DFT results

SevenNet-0+D3(BJ) (machine-learned potential) predicts that trigonal ordered HfS$_{1.2}$Se$_{0.8}$ (space group P3m1) (+1% equibiaxial strain in (0001)) has a volume of 22.6 Å³ per atom.
GFN1-xTB (tight binding) predicts that a nanosheet of ZrPtS$_{2}$Se$_{2}$ (under an in-plane biaxial strain of -0.75%) (remark: doubtful: the cells may differ in a second way, such as a distortion that only some of them made, so their differences needn't come from the stated change) has a calculated lowest direct band-gap energy E$_{dir}$ of 0.675 eV.
GGA-PBEsol gives cubic Li$_{2}$InSn (space group Fm-3m) a theoretical density of 5.394 g/cm^3, an average nearest-neighbour interatomic distance of 2.914 Å, a cell length a of 6.729 Å and a mean Sn-site bond distance (CN = 8) of 2.914 Å.
r²SCAN gives tetragonal SrNbO$_{3}$ (space group P4/mbm) (+1.6% axial strain in the [001] direction) a DOS within ~0.2 eV of E$_{F}$ of 0.253 states/eV per atom.
GGA-PBEsol predicts that monoclinic Sc$_{2}$Cd$_{3}$SnO$_{8}$ (space group Cm) (+1% axial strain in the [001] direction) has a calculated band-gap energy of 1.04 eV.
GGA-PBEsol gives Al6SbAs5 (space group P3m1) a hole eff. mass (directional harmonic avg.) of 0.279 m0.
DFT-LDA predicts that RuNiGa2 (space group P4/mmm) (+1.5% shear strain between [100] and [001]) has a DOS at the Fermi level of 0.350 states/eV per atom, a Fermi-surface average of v$_{F}$ of 5.476 10⁵ m/s, an E(ε) − E(0) of 0.821 meV atom⁻¹ and a shearing stress (τ) of 1.401 GPa.
GGA-PBE predicts that cubic ordered Ge$_{2.5}$Sn$_{0.5}$N$_{4}$ (space group F-43m) has a volume of 10.8 Å³ per atom.
PET-OMAD-S (machine-learned potential) gives a nanosheet of GeSnS$_{2}$Se$_{2}$ (under an in-plane biaxial strain of +2.4%) (remark: without LO-TO splitting) a top zone-centre optical mode of 324 cm⁻¹.
vdW-DF-C09 gives NaBiTi2O6 (space group P4/mmm) a volume of 11.6 Å³ per atom.
GGA-PBEsol gives trigonal InAl$_{2}$P$_{3}$ (space group P3m1) (-1.2% equibiaxial strain in (0001)) a total (electronic + ionic) dielectric constant of 11.3.
rev-vdW-DF2 gives monoclinic Al$_{2}$GaP$_{3}$ (space group Cc) (+1.5% equibiaxial strain in (001)) a calculated lowest direct band-gap energy E$_{dir}$ of 1.919 eV.
r²SCAN predicts that In3AlP4 (space group Cm) (-1.6% uniaxial strain along [001]) has an E(ε) − E(0) of 1.998 meV atom⁻¹ and an axial stress under uniaxial loading (tensile positive) of -1.618 GPa.
SevenNet-l3i5 (machine-learned potential) predicts that orthorhombic scandium tantalate (ScTaO$_{4}$) (space group Cmc2$_{1}$) (under 15 GPa) has a volume of 11.6 Å³ per atom.
GGA-PBEsol gives rhombohedral Sc$_{2}$MgO$_{4}$ (space group R3m) (under 5 GPa) a volume of 11.7 Å³ per atom.
PET-OMat-S (machine-learned potential) predicts that cubic yttrium orthoferrite (YFeO$_{3}$) (space group Pm-3m) has a Voigt–Reuss–Hill shear modulus of 83.21 GPa, a polycrystalline Young's modulus (Hill) of 191.8 GPa, a second-order elastic constant C$_{11}$ of 225.5 GPa, a second-order elastic constant C$_{12}$ of 25.10 GPa, a second-order elastic constant C$_{44}$ of 73.47 GPa and a Hill-averaged Poisson ratio of 0.152.
PW91 gives ilmenite-type MnNiO$_{3}$ (space group R-3) (remark: not the ground state) an electron effective mass m* of 2.26 m0.
TASK predicts that hexagonal Na3Sb (space group P63/mmc) has a calculated band-gap energy of 2.20 eV. As measured, it has a band gap of 1.1 eV (hexagonal, Na3As type, n-type).
PBE+D3(BJ) gives trigonal tin dioxide (SnO$_{2}$) (space group P-3m1) a lowest optical phonon frequency at Γ (imaginary shown as negative) of 389.9 cm⁻¹, a relative permittivity ε$_{r}$ (electronic contribution, averaged over directions) of 4.055 and a directionally averaged long-wavelength refractive index of 2.014. In the lab, SnO2 (rutile, P42/mnm) shows an electronic permittivity of 4 (directional average) and a refractive index of 2 (approximate).
PBE0@PBE predicts that anatase hafnium oxide has a calculated band-gap energy of 7.02 eV. In experiments on HfO2 (phase not stated), the band gap is 6.0 eV.
DFT-LDA predicts that zinc-blende InP (space group F-43m) (remark: without LO-TO splitting) has a top zone-centre optical mode of 303 cm⁻¹. In the lab, it shows a highest zone-centre phonon of 302 cm⁻¹ (zinc blende, confocal micro-Raman).
SevenNet-0 (machine-learned potential) predicts that wurtzite cadmium telluride (-0.5% equibiaxial strain in (0001)) has a lowest optical phonon frequency at Γ (imaginary shown as negative) of 30.09 cm⁻¹.
LDA+U gives orthorhombic BaMn$_{2}$O$_{3}$ (space group Cmmm) a DOS within ~0.2 eV of E$_{F}$ of 0.322 states/eV per atom, a near-E$_{F}$ spin polarization of 6.22 % and a largest atomic spin magnetic moment of 4.127 μB. Experimentally, BaMn2O3 (monoclinic low-temperature antiferromagnetic phase, C2/m) has an ordered moment of 4.7 μB (for Mn, neutron powder diffraction).
SevenNet-l3i5 (machine-learned potential) predicts that bcc cobalt has a volume of 11.0 Å³ per atom. Experimentally, Co (Fm-3m) has a volume of 11.13 Å³/atom (291 K, diffraction).